First-principles data

In the lab, Si (Fd-3m) shows a volume of 20.02 Å³/atom (diffraction). Calculations on beta-tin Si with PW91 yield a mean atomic volume of 15.5 Å^3/atom. Calculations on SrPb3Te4 (Pm-3m, No. 221) with DFT-PBE yield a mean atomic volume of 36.0 Å^3/atom. Experiment gives Mg2Sn (Fm-3m) a Debye temperature of 340 K (from elastic constants, from measured elastic constants). With DFT-PBEsol, we obtain for cubic Mg2Sn a ν_VRH of 0.232, a polycrystalline longitudinal sound velocity of 4.786 km/s, a speed of sound (shear waves, polycrystal) of 2.829 km/s and a Debye temperature ΘD from the average sound velocity of 316.8 K. Calculations on Nb2VB6 (R-3m) with DFT-PBEsol yield a mass density of 6.405 g/cm^3, an average nearest-neighbor distance of 1.956 Å, a unit cell dimension a of 5.303 Å, a cell parameter along the c axis of 9.632 Å, a mean bond length at the Nb site for 12-fold coordination of 2.390 Å and a mean bond length at the V site for 12-fold coordination of 2.383 Å. In experiments on unstrained AlP (zincblende, F-43m), the band gap is 2.45 eV (298 K, indirect). Calculations on zinc-blende AlP (under +2.4% shear between [110] and [001]) with DFT-HSE06 yield a computed VBM–CBM gap of 2.18 eV. Measurements on Ag (Fm-3m) find a shear modulus of 28 GPa (fcc), a Young's modulus of 83 GPa (polycrystal, annealed, commercial purity), a C11 of 124 GPa (fcc, 298 K), a C12 of 93 GPa (single crystal, 300 K) and a C44 of 46.12 GPa (300 K, adiabatic). Calculations on fcc Ag with DFT-PBEsol yield a Hill-averaged shear modulus GH of 35.22 GPa, a polycrystalline Young's modulus (Hill) of 96.08 GPa, an elastic modulus C11 of 142.3 GPa, an elastic modulus C12 of 105.6 GPa, an elastic modulus C44 of 54.40 GPa and a highest Γ-point phonon frequency of the simulation cell of 174.6 cm⁻¹. Calculations on Sr2ZnN2 (I4/mmm, No. 139) ((001) in-plane biaxial strain of +0.75%) with DFT-PBEsol (remark: without LO-TO splitting) yield an ω_max(Γ) of 665 cm⁻¹. Calculations on Cu3TaSe4 (P-43m, No. 215) with DFT-PBEsol yield a mean atomic volume of 22.0 Å^3/atom. With DFT-r2SCAN, we obtain for B1 TiC a N(E) within ~0.4 eV of EF of 0.140 states/eV per atom. With GLLB-SC, we obtain for cubic K2SiF6 (Fm-3m, No. 225) (remark: doubtful: the pseudopotential, basis or grid may have caused an error) a harmonic mean of the directional hole effective masses of 0.851 m_0. With DFT-r2SCAN, we obtain for Hf2Ni (I4/mcm) a ρλ along the c-axis of 25.98 10⁻¹⁶ Ω m². In experiments on NaI (Fm-3m), the volume is 33.90 Å³/atom (diffraction). Calculations on rock-salt NaI with rSCAN yield a mean atomic volume of 33.8 Å^3/atom.